Calculated properties

| Crystal | Symmetry | System | Functional | Remark | Result | experiment |
|---|---|---|---|---|---|---|
| HfZrS4 | P4/nbm | - | LDA | doubtful | orientationally averaged effective hole mass (harmonic average) 0.235 m_e | - |
| GeTe | P63/mmc | - | PBEsol | - | density of states at the Fermi level 0.142 states/eV per atom | - |
| Ca2YFe3O8 | P4/mmm | - | PBE+U | - | calculated band gap on the k-point mesh, which may exceed the true gap (0 if below 0.1 eV) 1.98 eV | - |
| Ge3Si | P21/m | - | optB86b-vdW | - | calculated bandgap 0.00 eV | - |
| SnTe | Pnma | - | r2SCAN+rVV10 | - | calculated bandgap 0.39 eV | SnTe (rock-salt, Fm-3m): band gap = 0.3 eV (0 K, direct) |
| In2AlAs3 | P3m1 | - | PBE | - | mass density 4.869 g/cm³; mean distance to the closest neighbouring atom 2.572 Å; cell length a 4.260 Å; length of lattice vector c 10.45 Å; avg. NN distance at the As site (4 neighbors) 2.611 Å | - |
| WMoSe3Te | P3m1 | ε_biax = -1.2% in the (0001) plane | PBE+D3(BJ) | - | electron effective mass m* 0.51 m_e | - |
| CoFe | R-3m | - | LDA | doubtful | cell volume per atom 9.6 Å3/atom | CoFe (Pm-3m): volume = 11.66 Å³/atom (diffraction) |
| Mo4SSe5Te2 | P3m1 | P3m1 chemical order, 12% hetero-pairs | PBE+D3(BJ) | - | cell volume per atom 20.4 Å3/atom | - |
| SnSi7 | Pm | ε_biax = -0.5% in the (001) plane | GFN1-xTB (tight binding) | - | cell volume per atom 22.8 Å3/atom | - |
| hexagonal BN | - | - | vdW-DF-cx | without LO-TO splitting | top zone-centre optical mode 1386 cm-1 | highest zone-centre phonon = 1367 cm⁻¹ (hexagonal, AA' stacking, infrared spectroscopy) |
| In2SeS | - | free-standing 2D crystal | vdW-DF-cx | doubtful | ionization potential 6.25 eV | - |
| InGa2P2Sb | I-4m2 | - | r²SCAN | - | cell volume per atom 24.8 Å3/atom | - |
| CdZn2O3 | Imm2 | ε_biax = -1.5% in the (001) plane | PET-MAD-S 1.6 (machine-learned potential) | without LO-TO splitting | top zone-centre optical mode 548 cm-1 | - |
| Mn2FeCo | Pmm2 | uniaxial strain ∥ [001]: +2% | PBE | doubtful | cell length a 2.454 Å; unit-cell edge length b 3.911 Å; length of lattice vector c 4.389 Å; mass density 8.858 g/cm³; mean distance to the closest neighbouring atom 2.422 Å; minimum first-shell distance around Mn 2.421 Å | - |
| Y2ZrN2S2 | P-6m2 | - | rSCAN | doubtful: it includes the strain energy of another functional's geometry | enthalpy of formation -1.75 eV/atom | - |
| MnFePtNi | Pmmm | under biaxial strain of +3% in the (010) plane, other dimensions fixed | PBEsol | not the ground state | mean distance to the closest neighbouring atom 2.600 Å; minimum first-shell distance around Pt 2.600 Å; largest Pt–ligand distance in the first coordination shell 2.657 Å | - |
| K2NiF4-type Sr2MoO4 | - | uniaxial strain ∥ [100]: +1.2% | PET-OMat-S (machine-learned potential) | - | cell volume per atom 15.0 Å3/atom | - |
| WGe | P-6m2 | - | PET-OMat-S (machine-learned potential) | - | K0 206 GPa | - |
| RbYAl8 | C2/m | on the lattice of KYAl8 | PBE | - | calculated bandgap 0.00 eV | - |
| In2GaAs3 | I-4m2 | at the lattice parameters of In2GaSb3 | r²SCAN | - | lowest optical phonon frequency at Γ (imaginary shown as negative) 55.63 cm-1 | - |
| BaPd2Bi2 | P4/mmm | - | PBEsol | - | near-Fermi-level density of states (DOS, window half-width ≈ 0.2 eV) 0.492 states/eV per atom; arithmetic mean of the Voigt and Reuss shear moduli 23.74 GPa; Young's modulus (Voigt–Reuss–Hill average) 62.85 GPa; elastic stiffness coefficient c11 104.5 GPa; elastic stiffness coefficient c12 27.62 GPa; elastic stiffness coefficient c13 43.30 GPa | - |
| RuIr3O8 | R-3 | - | PBE | - | cell volume per atom 9.9 Å3/atom | - |
| 2H-CuAlO2 | P63/mmc | - | MACE-MPA-0 (machine-learned potential) | - | enthalpy of formation -2.21 eV/atom | - |
| ScGa2AlO6 | Cm | 10 GPa | PBE | - | cell length a 11.01 Å; unit-cell edge length b 2.991 Å; length of lattice vector c 6.362 Å; mass density 5.056 g/cm³; mean distance to the closest neighbouring atom 1.890 Å; minimum first-shell distance around Ga 1.824 Å | - |
| Al3Ta3N8 | P-6 | 15 GPa | SCAN | - | calculated bandgap 0.94 eV | - |
| Pt3PdGe2Si2 | Pm | - | PET-MAD-S 1.6 (machine-learned potential) | - | arithmetic mean of the Voigt and Reuss shear moduli 56.85 GPa; Young's modulus (Voigt–Reuss–Hill average) 151.2 GPa; polycrystalline Poisson's ratio ν (Hill average) 0.329; longitudinal wave speed cL in a polycrystal 4.353 km s⁻¹; polycrystalline transverse sound velocity 2.196 km s⁻¹; Debye temperature from elastic wave velocities 292.6 K | - |
| rhombohedral LaAlO3 | R-3c | - | PBEsol | without LO-TO splitting | top zone-centre optical mode 755 cm-1 | - |
| RuRhCo2 | P3m1 | - | SevenNet-l3i5 (machine-learned potential) | - | elastic stiffness coefficient c44 74.53 GPa; polycrystalline Poisson's ratio ν (Hill average) 0.355; longitudinal wave speed cL in a polycrystal 5.812 km s⁻¹; polycrystalline transverse sound velocity 2.755 km s⁻¹; Debye temperature from elastic wave velocities 395.1 K | - |
| LiAg2Al | Pm-3m | - | LDA | doubtful | near-Fermi-level density of states (DOS, window half-width ≈ 0.4 eV) 0.297 states/eV per atom | - |
| AuAg3 | Pmmn | - | PBEsol | - | largest Ag–ligand distance in the first coordination shell 2.885 Å | - |
| Cu2FeSnS4 | Fmm2 | ε_biax = +1.5% in the (001) plane | PBE | - | magnetic moment 0.00 μB per atom | - |